{"compound": "GGG garnet", "system": "on the r2SCAN structure", "experimental value": "band gap 5.66 eV (single crystal, spectroscopic ellipsometry and transmittance)", "method": "LC-ωPBE", "computed Eg^dir [eV]": 10.63}
{"compound": "MgCu2-type ZrFe₂", "method": "PBE+D3", "elastic constant C33 [GPa]": 243, "elastic constant C44 [GPa]": 88.2, "elastic constant C66 [GPa]": 88.2}
{"compound": "Tl₂Ba₂CaCu₂O₈ (Tl2212)", "space_group": "I4/mmm", "method": "revPBE+D3", "spin magnetic moment μS on the copper atom [μ_B]": 0.00}
{"compound": "K₂B₄O₇ (dipotassium tetraborate)", "space_group": "P1̄", "method": "HSE06+D3", "computed Eg^dir [eV]": 6.80}
{"compound": "bixbyite indium sesquioxide", "system": "on the r2SCAN structure", "experimental value": "band gap 2.8 eV (indirect)", "method": "r2SCAN with spin-orbit coupling, by independent particles and with the shift to HSE06's gap, where absorption reaches 1 per μm", "computed Eg (optical) [eV]": 3.31}
{"compound": "alpha-Ti", "space_group": "P63/mmc", "experimental value": "shear modulus 44 GPa (alpha, hcp, commercially pure), Young's modulus 106 GPa (99.8-99.9% pure), Poisson's ratio 0.32 (298 K), C11 162.4 GPa (hcp, single crystal, 298 K), C12 92 GPa (hcp alpha, single crystal, ultrasonic), C13 69 GPa (hcp, single crystal, 298 K)", "method": "RPBE", "shear modulus of a randomly oriented polycrystal [GPa]": 48.0, "Young's modulus (isotropic average) [GPa]": 125, "orientation-averaged Poisson's ratio": 0.302, "elastic constant C11 [GPa]": 170, "elastic constant C12 [GPa]": 75.6, "elastic constant C13 [GPa]": 69.3}
{"compound": "alpha-P4S3", "space_group": "Pnma", "experimental value": "formation enthalpy -155 kJ/mol (298 K, relative to red phosphorus)", "method": "rev-vdW-DF2", "formation energy per atom [eV/atom]": -0.13}
{"compound": "FeB-type MnB", "space_group": "Pnma", "experimental value": "saturation moment per atom 0.96 μB (extrapolated to 0 K)", "method": "optB88-vdW", "magnetization M [μ_B/atom]": 0.93}
{"compound": "Gd₄GaSbS₉", "space_group": "Aea2", "method": "RPBE", "formation energy per atom [eV/atom]": -1.49}
{"compound": "germanium-I", "experimental value": "shear modulus 55.7 GPa (isotropic average), Young's modulus 128 GPa, Poisson's ratio 0.278 (close to -s12/s11, cube-axis value), C11 129.2 GPa (diamond, single crystal), C12 48.3 GPa (single crystal, 298 K, adiabatic)", "method": "revPBE", "shear modulus of a randomly oriented polycrystal [GPa]": 44.4, "Young's modulus (isotropic average) [GPa]": 105, "orientation-averaged Poisson's ratio": 0.184, "elastic constant C11 [GPa]": 99.6, "elastic constant C12 [GPa]": 33.4, "elastic constant C13 [GPa]": 33.4}
{"compound": "senarmontite (diantimony trioxide)", "experimental value": "Sb2O3 (orthorhombic, Pccn): optical gap 3.3 eV", "method": "DFT-LDA", "computed Eg^dir [eV]": 3.04}
{"compound": "Ta4AlC3", "space_group": "P63/mmc", "experimental value": "highest zone-centre phonon 685 cm⁻¹ (α, highest Raman-active mode, E1g, Raman spectroscopy)", "method": "rev-vdW-DF2", "remark": "without LO-TO splitting", "highest Γ-point phonon frequency [cm⁻¹]": 679}
{"compound": "defect chalcopyrite mercury selenogallate", "system": "on the r2SCAN+rVV10 structure", "experimental value": "band gap 1.95 eV (300 K, unpolarized, optical absorption)", "method": "r2SCANh", "computed energy band gap [eV]": 1.95}
{"compound": "α-K₂Hg₃Sn₂S₈", "experimental value": "band gap 2.39 eV (α, orthorhombic)", "method": "HSEsol", "computed energy band gap [eV]": 2.26}
{"compound": "celestine (strontium sulphate)", "experimental value": "a = 8.371, b = 5.355, c = 6.87 Å (diffraction, on the paper's own axes)", "method": "vdW-DF-cx", "lattice parameter a [Å]": 8.349, "cell length b [Å]": 5.336, "lattice parameter c [Å]": 6.874}
{"compound": "cryolite-type potassium hexafluoroyttrate", "space_group": "P2₁/c", "method": "rev-vdW-DF2", "computed energy band gap [eV]": 6.52}
{"compound": "FeGa₃ (iron trigallide)", "space_group": "P4₂/mnm", "experimental value": "formation enthalpy -99.2 kJ/mol (powder, 298 K, direct synthesis calorimetry)", "method": "GGA-PBE", "formation energy per atom [eV/atom]": -0.23}
{"compound": "cubic dimagnesium germanide", "experimental value": "bulk modulus 54.6 GPa (Voigt average from measured stiffnesses)", "method": "vdW-DF3-opt2", "bulk elastic modulus [GPa]": 52}
{"compound": "rock-salt lanthanum monosulphide", "space_group": "Fm3̄m", "method": "vdW-DF-cx", "shear modulus of a randomly oriented polycrystal [GPa]": 42.2, "Young's modulus (isotropic average) [GPa]": 109, "orientation-averaged Poisson's ratio": 0.296, "elastic constant C11 [GPa]": 222, "elastic constant C12 [GPa]": 23.0, "elastic constant C13 [GPa]": 23.0}
{"compound": "rock-salt TmTe", "space_group": "Fm-3m", "system": "4f electrons in the valence", "experimental value": "band gap 0.3 eV (approximate value)", "method": "PBE+U", "computed Eg^dir [eV]": 1.09}
{"compound": "1T-zirconium(IV) sulfide", "experimental value": "electronic permittivity 9.23 (CdI2 type, in the basal plane, 298 K, infrared reflectance)", "method": "HSE06+D3", "high-frequency dielectric constant": 8.02}
{"compound": "KTP-type thallium titanyl phosphate", "method": "DFT-LDA", "high-frequency dielectric constant": 4.65}
{"compound": "γ-Si3N4", "space_group": "Fd-3m", "experimental value": "band gap 5.05 eV", "method": "HSE06+D3", "computed energy band gap [eV]": 4.89}
{"compound": "C15 NbCr2", "space_group": "Fd-3m", "experimental value": "volume 14.13 Å³/atom (diffraction)", "method": "GGA-PBEsol", "mean atomic volume [Å³ per atom]": 13.5}